Compound  Symmetry  Case  Theory  Remark  Result  observed
IrPt$_2$PdSi$_4$  Pm  -  MACE-MPA-0 (machine-learned potential)  -  shear modulus (Hill average) 75.92 GPa; Young's modulus (Hill average) 200.7 GPa; Poisson's ratio (Hill average) 0.321; longitudinal speed of sound in a polycrystal 5.094 km/s; transverse speed of sound in a polycrystal 2.614 km/s; elastic Debye temperature 353.7 K  -
HfCoB  P$\bar{6}$2m  -  MACE-MPA-0 (machine-learned potential)  -  energy of formation -0.67 eV per atom  -
La$_4$Y$_2$O$_9$  R3  biaxial ε$_∥$ = +1%, (0001) plane  MACE-MPA-0 (machine-learned potential)  without LO-TO splitting  top optical phonon 495 cm⁻¹  -
HfZrO4  P-4m2  +1.2% biaxial strain in the (001) plane  MACE-MPA-0 (machine-learned potential)  -  energy relative to the unstrained cell 5.496 meV/atom; mean in-plane stress, positive in tension 6.261 GPa  -
Al$_2$NP  P3m1  -  DFT (LDA)  -  lowest optical phonon at the zone centre (negative if imaginary) 144.9 cm⁻¹  -
Al$_2$SeS  R3m  -  optB88-vdW  -  lowest optical phonon at the zone centre (negative if imaginary) 74.78 cm⁻¹  -
GeSi$_5$N$_8$  Pm  biaxial ε$_∥$ = -1.5%, (001) plane  GFN1-xTB (tight binding)  -  hole mass (harmonic mean over directions) 1.893 m_e; energy relative to the unstrained cell 5.307 meV/atom; mean in-plane stress, positive in tension -4.957 GPa  -
molybdenum(IV) telluride  Pa$\bar{3}$  -  DFT (LDA)  doubtful: it includes the strain energy of another functional's geometry  energy relative to the P21/m structure 404.8 meV/atom  -
BST 50/50  P4mm  -1.2% uniaxial strain parallel to [100]  r2SCAN+D3(BJ)  -  volume 12.2 Å³ per atom  -
Cs$_2$MoLiF$_6$  Fm$\bar{3}$m  -  DFT-PBE  -  energy of formation -2.62 eV per atom  -
Ba3CaBr8  Pm-3m  -  DFT (LDA)  doubtful: it includes the strain energy of another functional's geometry  energy of formation -2.45 eV per atom  -
Sn$_4$S$_7$Se  P3m1  +3% uniaxial strain parallel to [0001]  PBEsol+D3(BJ)  -  mean electron mass 0.36 electron masses  -
CsCl-type iron monoaluminide  -  -1% uniaxial strain parallel to [001]  MACE-MPA-0 (machine-learned potential)  -  energy relative to the unstrained cell 0.483 meV/atom; uniaxial stress, positive in tension -1.392 GPa  -
EuPd2  Fd-3m  -  DFT-PBEsol  -  lattice constant a 7.664 Å; density 10.77 g/cm³; mean distance to the nearest neighbour 2.866 Å  a = 7.763 Å
nickel hexathiohypodiphosphate  C2/m  biaxial ε$_∥$ = +0.5%, (001) plane  PBE+D3(BJ)  -  longest distance from Ni to its first shell of neighbours 2.415 Å; strain normal to the (001) plane -0.221 %  -
Na$_2$Zn$_2$CSe  P4mm  -  HSE06@PBE  -  theoretical smallest direct gap 1.284 eV  -